Benchmark for smithite (AgAsS2)

Density
- calculated, r²SCAN+rVV10: 4.92 g/cm³
- calculated, r2SCAN: 4.78 g/cm³
- experiment: 4.9 g/cm³ (smithite)
- experiment: 4.88 g/cm³ (smithite, directly measured on mineral)

Band gap
- calculated, r²SCAN+rVV10: 1.54 eV
- calculated, TASK: 2.24 eV
- calculated, G0W0 from r²SCAN: 2.28 eV
- calculated, r2SCAN: 1.82 eV
- calculated, HSE06: 2.29 eV
- experiment: 1.95 eV (powder, diffuse reflectance absorption edge)

Volume
- calculated, r2SCAN: 21.46 Å³/atom
- calculated, r²SCAN+rVV10: 20.82 Å³/atom
- experiment: 20.81 Å³/atom (diffraction)